Computed values

* Hg2Ga2O5 [R3m]: DFT-HSE06 ΔEf -0.98 eV/atom
* CdRhPdZn [F-43m]: DFT-PBEsol ΔEf -0.34 eV/atom
* Hg2Te2SeS3 [Cm]: r2SCAN+D4 (remark: doubtful: it includes the strain energy of another functional's geometry) ΔEf -0.11 eV/atom
* HfAu4Ga [Cmmm]: DFT-r2SCAN ΔEf -0.37 eV/atom
* SrZn2In [F-43m]: vdW-DF3-opt2 ΔEf -0.12 eV/atom
* Ir3In2Al [P4/mmm]: DFT-HSE06 ΔEf -0.52 eV/atom
* Sr2Ca2Mg2P2BiSb [Cm]: DFT-r2SCAN ΔEf -1.14 eV/atom
* PdIn [P63/mmc]: DFT-PBEsol ΔEf -0.43 eV/atom [experimental value: PdIn (Pm-3m): formation enthalpy -122.8 kJ/mol (powder, 320 K, liquid-tin solution calorimetry)]